r²SCAN with independent particles and HSE06's gap, at long wavelengths gives LiMgAlMo₃O₁₂ (P1̄, no. 2) a static birefringence Δn (IPA) of 0.035 and a static refractive index in the independent-particle approximation of 1.89.
DFT (r2SCAN) predicts that MgAl₁₀O₁₆ (R3m, no. 160) has a formation enthalpy of -3.28 eV per atom.
r²SCAN+rVV10 predicts that ZnBeTe₂ (P4̄m2, no. 115) has a bulk modulus B_0 of 57 GPa.
r²SCAN+rVV10 predicts that BiIn₄Se₃ (I4/mmm, no. 139) has a V/N of 26.1 Å3/atom.
DFT (r2SCAN) predicts that the (113) surface of Ti4MoRe5 (P4/mmm) has a surface formation energy of 3.33 J m-2.
DFT (r2SCAN) predicts that Mn₄FeGe (C2/m, no. 12) (wavelength: 633, thickness: 10) has a minimum plasma energy over polarizations of 2.10 eV, a ratio of the two largest principal plasma energies (smaller/larger) of 0.89, a reflectance at 633 nm of 56 %, a −Re(ε)/Im(ε) at a wavelength of 633 nm of 0.00, a CIELAB L* of 79 and a color coordinate a* of 0.00.
hybrid DFT (HSE06) predicts that AuSbSe (Pca2₁, no. 29) has a theoretical band-gap energy of 0.72 eV.
hybrid DFT (HSE06) gives BaCa2(CO3)2F2 (Cmcm) a V/N of 13.4 Å3/atom. Experimentally, BaCa2(CO3)2F2 (Cmcm) has a volume of 13.27 Å³/atom (diffraction).
DFT (r2SCAN) gives a (100)-oriented PrCoGe₃ surface (I4mm, no. 107) (no spin) an electron work function of 4.07 eV.
DFT (r2SCAN) gives Ti₄Al₂CO (P3̄m1, no. 164) (remark: without scattering by electrons; metallic, and in good metals electrons carry most of the heat; the lattice part leaves out scattering by electrons, so may be too high) a lattice thermal conductivity κ_a at 300 K from r2SCAN BTE calculations of 28.42 W m⁻¹ K⁻¹, a κ_L along b at 300 K (r2SCAN, phonon BTE) of 28.42 W m⁻¹ K⁻¹, a lattice thermal conductivity κ_L in the c direction at 300 K from the phonon BTE with the r2SCAN functional of 12.29 W m⁻¹ K⁻¹, a directionally averaged lattice thermal conductivity κ_l at 300 K for a monoisotopic composition (Peierls–Boltzmann equation, r2SCAN) of 24.70 W m⁻¹ K⁻¹ and a lattice thermal conductivity along the most conductive direction at 300 K (BTE, r2SCAN) of 28.42 W m⁻¹ K⁻¹.
r²SCAN+rVV10 predicts that the (01-14) surface of Bi4Ga2S9 (P-3c1) has a surface formation energy of 0.34 J m-2.
DFT (r2SCAN) predicts that RhSbSe (P2₁3, no. 198) has a formation enthalpy of -0.64 eV per atom.
r²SCAN+U gives Cu₂HgO₄ (I4₁/a, no. 88) a bulk modulus B_0 of 142 GPa.
DFT (r2SCAN) predicts that tetragonal zircon BiVO4 (I41/amd) has a calculated density of 6.26 g cm⁻³, a ΔE vs. competing phases of -61 meV atom⁻¹ and an E_coh per atom of 5.17 eV per atom. Measurements on BiVO4 (I41/amd) find a density of 6.25 g/cm³ (dreyerite, X-ray).
AMSET without the carriers' screening of phonons (r²SCAN's bands fitted to HSE06's, with spin-orbit coupling) gives Th3PN3 (R-3) a POP share of the total hole scattering rate at 600 K (pure crystal) of 91 %, an AMSET p-type PF_best/PF_worst at 600 K and the optimal doping for the best axis of 3.4, a doping-optimised p-type AMSET power factor along the most favourable axis at 600 K of 14.8 μW/(cm K²), a hole conductivity σ_p from AMSET (10¹⁹ holes/cm³, 600 K) of 6 S/cm and a hole drift mobility μ computed using AMSET at a carrier density of 10¹⁹ cm⁻³ and 600 K of 3 cm²/(V s).
DFT (r2SCAN) predicts that Cr2B (I4/mcm) has a calculated density of 6.88 g cm⁻³, a ΔE vs. competing phases of 63 meV atom⁻¹, an E_coh per atom of 4.59 eV per atom and a D(E_F) of 0.71 per eV per atom. Experiment gives it a density of 6.53 g/cm³ (CuAl2 type, theoretical (X-ray) density).
r²SCAN, for the best-conducting or the mean polarisation predicts that AuZn2 (I4/mmm) has a ħω_p of the lowest plasmon (most conductive polarisation or polarisation average) of 11.81 eV.
DFT (r2SCAN) gives Na2Ba2In (P4/mbm) a square root of the Fermi-surface average of v_F² of 2.47 10⁵ m/s, a plasma frequency along the a axis of 1.96 eV, an ω_p (E ∥ b) of 1.96 eV and an intraband plasma frequency for c-axis polarisation of 2.04 eV.
DFT (r2SCAN) gives a (010)-oriented Cu₂CdSnTe₃Se surface (Cm, no. 8) a surface formation energy of 0.46 J m-2.
HSE06 without spin-orbit coupling, over all directions gives BiAl(BO₃)₂ (R3̄, no. 148) (carriers: electrons) a m_e* of 1.89 mₑ.
r²SCAN+DMFT at 600 K with a fixed double counting predicts that Fe₅Co₄ (I4/mmm, no. 139) (double counting: fixed, kelvin: 600, wavelength: 250) has a theoretical paramagnetic-state gap in the dynamical mean-field theory calculation of optical properties of 0.0 eV, a reflectivity at 250 nm (DMFT) of 51 %, a DMFT absorption coefficient at 250 nm of 123.8 per μm, a ratio of DMFT to DFT optical spectral weight up to 0.5 eV of 61 %, a DMFT solar absorptance of a flat metal surface of 28 % and a T_vis of a 10 nm metal film from DMFT of 19 %.
r²SCAN+rVV10 gives Pr₄GeSbTe₂ (P2/m, no. 10) (remark: 4f levels left out) a theoretical band-gap energy of 0.00 eV.
DFT (r2SCAN) predicts that a (100)-oriented Y₂Zr₃Si₄ surface (P4₁2₁2, no. 92) has an electron work function of 3.74 eV.
DFT (r2SCAN) predicts that La₂NiZn (P2₁/m, no. 11) has a calculated density of 6.57 g cm⁻³, a ΔE vs. competing phases of 19 meV atom⁻¹, an E_coh per atom of 3.78 eV per atom and a D(E_F) of 0.69 per eV per atom.